Simulation summary

MnCu4Hg5 (P4/mmm) (+2.4% biaxial strain in the (001) plane, other dimensions held) was studied in OFR2, where its magnetization M equals 0.41 Bohr magnetons per atom.
MnPdNi (C2/m) (at 2.5 GPa) was studied in DFT (r2SCAN), where its magnetization M equals 1.64 Bohr magnetons per atom.
Fe5CoAl2 (Pbam) was studied in DFT (r2SCAN), where its magnetization M equals 1.78 Bohr magnetons per atom.
Within hybrid DFT (HSE06), Mn3Sn2Se2 (R-3m) (spins ferromagnetic) is found to have a magnetization M of 1.41 Bohr magnetons per atom.
RbFeF6 (R-3m) was studied in PBEsol+U+SOC, where its magnetization M equals 0.37 Bohr magnetons per atom.
RuCo5 (P-62m) was studied in r2SCAN+rVV10, where its magnetization M equals 1.67 Bohr magnetons per atom.
Within Hartree-Fock, RbCrS2O8 (P-3) is found to have a magnetization M of 0.25 Bohr magnetons per atom. Experiment gives it a saturation moment per atom of 0.25 μB (powder, 1.8 K, magnetisation against field).
Within DFT-PBEsol, Zr2TaMn3 (P4/mmm) (remark: doubtful) is found to have a magnetization M of 0.00 Bohr magnetons per atom.
Within DFT (r2SCAN), WMn2B4 (Immm) (+4.5% biaxial strain in the (010) plane) is found to have a magnetization M of 0.70 Bohr magnetons per atom.
Within HSE03, Fe4PtPdNi2 (Cmmm) is found to have a magnetization M of 1.83 Bohr magnetons per atom.
PbNi2Cl6 (P-31m) was studied in PBEsol+SOC, where its magnetization M equals 0.44 Bohr magnetons per atom.
CuAlF6 (P-3) was studied in WC (remark: doubtful), where its magnetization M equals 0.08 Bohr magnetons per atom.
SmO2 (C2/m) was studied in mTASK, where its magnetization M equals 1.67 Bohr magnetons per atom.
Within r2SCAN+rVV10, Ge2MnSe4 (C2/m) (spins up-up-down) is found to have a magnetization M of 0.17 Bohr magnetons per atom.
Cd4MnS4Se (I-4) (spins ferromagnetic) was studied in DFT (r2SCAN), where its magnetization M equals 0.50 Bohr magnetons per atom.
Within DFT-PBEsol, FeRh2Al (P4/mmm) (on the lattice of FeRh2In) is found to have a magnetization M of 1.07 Bohr magnetons per atom.
Within DFT (r2SCAN), IrCu2Ni (I4/mmm) is found to have a magnetization M of 0.32 Bohr magnetons per atom.
Within DFT-PBEsol, ZrCo5 (P6/mmm) is found to have a magnetization M of 1.04 Bohr magnetons per atom.
Within HSE12s, γ-manganese sulfide (P6_3mc) (at 3 GPa) (remark: not the ground state) is found to have a magnetization M of 2.49 Bohr magnetons per atom.
Within DFT (LDA), NiZrGeAs (P4/nmm) (at 4 GPa) is found to have a magnetization M of 0.00 Bohr magnetons per atom.
Hf2WV2Se10 (P-3m1) was studied in DFT (LDA), where its magnetization M equals 0.09 Bohr magnetons per atom.
Within WC, IrNi5 (P-62m) is found to have a magnetization M of 0.62 Bohr magnetons per atom.
PtNi3O6 (R3) was studied in MS1 (remark: not the ground state), where its magnetization M equals 0.40 Bohr magnetons per atom.
Ag5Ni3 (Amm2) was studied in DFT (r2SCAN), where its magnetization M equals 0.20 Bohr magnetons per atom.
Within AM05, L21 Ni2FeAl is found to have a magnetization M of 0.81 Bohr magnetons per atom.
Within WC, CoFePtNi (P4mm) is found to have a magnetization M of 1.45 Bohr magnetons per atom. Experimentally, Fe0.25Co0.25Ni0.25Pt0.25 (alloy, Fm-3m) has a saturation moment per atom of 1.456 μB (50 K, isothermal magnetization curve).
MnPd2Co (I4/mmm) was studied in HSE12, where its magnetization M equals 1.78 Bohr magnetons per atom.
Within DFT-PBEsol, cesium hexafluoroosmate(V) (R-3m) (+1% uniaxial strain along [1-100], other dimensions held) is found to have a magnetization M of 0.38 Bohr magnetons per atom.
FePd3Ag (Cmcm) was studied in DFT (r2SCAN), where its magnetization M equals 0.83 Bohr magnetons per atom.
Within LDA (VWN), Ir5Co (Amm2) (spins up-up-down-down) is found to have a magnetization M of 0.00 Bohr magnetons per atom.
Co4Pd5PtNi2 (P1) (P1 order with 25% unlike pairs) was studied in WC, where its magnetization M equals 0.91 Bohr magnetons per atom.
Sc2MnCuSi4 (Amm2) was studied in MS-B86bl, where its magnetization M equals 0.23 Bohr magnetons per atom.